First-principles data

ordered Ba₀.₅Ca₀.₅LiZn [P3̄m1] by r2SCAN meta-GGA → volume 27 Å^3/atom
W₃Ru [Immm] by r2SCAN meta-GGA → density of states within about 0.2 eV of the Fermi energy 0.759 states/eV per atom, ⟨vF⟩ 4.520 10⁵ m/s
TiNbGe [Pmmn] by DFT (PBEsol) → theoretical electronic band gap 0.0 eV
ordered PbS₀.₅Se₀.₅ [I4₁/amd], pressure: 3 GPa by r2SCAN-L → volume 27 Å^3/atom
Ni₂CuIn [P4/mmm] by PET-OMat-S (machine-learned potential) → modulus of rigidity (Hill average) 62.18 GPa, Hill-averaged Young's modulus 162.7 GPa, elastic stiffness coefficient c11 206.8 GPa, elastic stiffness coefficient c12 97.46 GPa, elastic stiffness coefficient c13 119.8 GPa, elastic stiffness coefficient c33 186.7 GPa
Al₂BiSbO₈ [Cmmm] by HSE06 hybrid DFT → theoretical electronic band gap 2.1 eV
In₂ZnGeN₄ [I4̄] by DFT (PBEsol) → formation energy -0.1 eV atom⁻¹
ordered Mg₀.₂Zn₀.₈S₀.₆Se₀.₄ [R3m], +3.6% uniaxial strain parallel to [11̄00] by optB88-vdW+U → strain energy Es 6.368 meV per atom, σ_uniaxial (tensile > 0) 2.688 GPa
AlB2-type ScZn₂ by HSE12s → density of states within about 0.2 eV of the Fermi energy 0.510 states/eV per atom, ⟨vF⟩ 6.350 10⁵ m/s
AlSb [P6₃/mmc] by r2SCAN meta-GGA (remark: without LO-TO splitting) → ω_max(Γ) 297 cm-1; vs experiment: AlSb (F-43m): highest zone-centre phonon = 319 cm⁻¹ (infrared reststrahlen reflectivity)
LaCoAs [I4₁md] by HISS → largest atomic spin magnetic moment 1.749 μB
MgIn₂SeSTe₂ [P1] by r2SCAN+SOC → volume 32 Å^3/atom
In₆NP₂As₃ [P3m1] by DFT (PBEsol) → theoretical electronic band gap 0.0 eV
NbZrGe₂As₂ [P4mm] by MACE-MPA-0 (machine-learned potential) → volume 18 Å^3/atom
Ag₂InBS₄ [I4̄] by r2SCAN meta-GGA → theoretical density 4.819 g/cm^3, mean nearest-neighbor separation 2.165 angstrom, unit-cell parameter a 5.659 angstrom, c-axis lattice parameter 10.10 angstrom, average In-site bond length (4 nearest neighbors) 2.484 angstrom
ScTaN₂O [Ima2] by HSE06 hybrid DFT → theoretical electronic band gap 1.9 eV
CuPd₅As [P4/mmm] by r2SCAN meta-GGA → theoretical electronic band gap 0.0 eV
SnSi2Ge2 [Cm] by PET-OMAD-S (machine-learned potential) → formation energy 0.1 eV atom⁻¹
Mo₅Sn [Cmmm] by HISS → theoretical electronic band gap 0.0 eV
Sc₂HfCu [P4/mmm] by MS2 (remark: doubtful: it includes the strain energy of another functional's geometry) → formation energy -0.1 eV atom⁻¹
GeSi3 [R-3], +1% biaxial strain in the (0001) plane by HSE12s → density of states within about 0.2 eV of the Fermi energy 0.038 states/eV per atom
PbO₂ [Pnma] by MS-B86bl → density of states within about 0.4 eV of the Fermi energy 0.643 states/eV per atom
Ta6O [C2/m], -2.4% biaxial strain in the (001) plane by SevenNet-0 (machine-learned potential) → volume 16 Å^3/atom
RbYIn2Br6 [R3], on the lattice of RbYIn2Cl6 by r2SCAN meta-GGA (remark: without LO-TO splitting) → ω_max(Γ) 197 cm-1